Computed values

[r2SCAN meta-GGA] Sn2InPd9 [P4/mmm, no. 123]: volume per atom = 16 Å³/atom
[PET-OMAD-S (machine-learned potential)] Mo3W2Nb4 [P-3m1, no. 164]: volume per atom = 16 Å³/atom
[PET-OMat-S (machine-learned potential)] TmKS2 [R-3m, no. 166]: volume per atom = 25 Å³/atom; vs expt.: volume 24.92 Å³/atom (293 K, diffraction)
[PET-MAD-S 1.6 (machine-learned potential)] Sn2Pb2SeS3 [I4/mmm, no. 139]: volume per atom = 26 Å³/atom
[rVV10] C13H10N4O5 [C2, no. 5], biaxially strained by -1.5% in the (010) plane: volume per atom = 9 Å³/atom; vs expt.: unstrained C13H10N4O5 (C2): volume 9.89 Å³/atom (120 K, diffraction)
[rigid-ion Morse (force field)] SnSi3O8 [C2], +4.5% biaxial strain in the (001) plane: volume per atom = 17 Å³/atom
[r2SCAN meta-GGA] MoNb4Si3C8 [P3m1, no. 156], biaxially strained by -1.6% in the (0001) plane: volume per atom = 12 Å³/atom
[r2SCAN+D3(BJ)] carbonyl sulfide [R3m, no. 160], pressurized to 8 GPa: volume per atom = 14 Å³/atom
[rVV10] AlBNSb [P3m1, no. 156]: volume per atom = 15 Å³/atom
[DFT (PBEsol)] CoAuNa2O4 [Pm, no. 6], pressurized to 6 GPa: volume per atom = 12 Å³/atom
[PET-OMat-S (machine-learned potential)] AlCr3Y2 [R-3m, no. 166]: volume per atom = 19 Å³/atom
[r2SCAN meta-GGA] Hg7S2Te5 [R3m, no. 160], pressurized to 2 GPa: volume per atom = 31 Å³/atom
[r2SCAN meta-GGA] Ir6CrW [P4/mmm, no. 123]: volume per atom = 14 Å³/atom
[DFT (PBEsol)] Ti3Mo [Immm]: volume per atom = 16 Å³/atom
[HSE06 hybrid DFT] CuAuLi8 [I41/a], -0.5% biaxial strain in the (001) plane: volume per atom = 16 Å³/atom
[PET-OMat-S (machine-learned potential)] FeMnLa3Sb3O14 [R-3m, no. 166]: volume per atom = 14 Å³/atom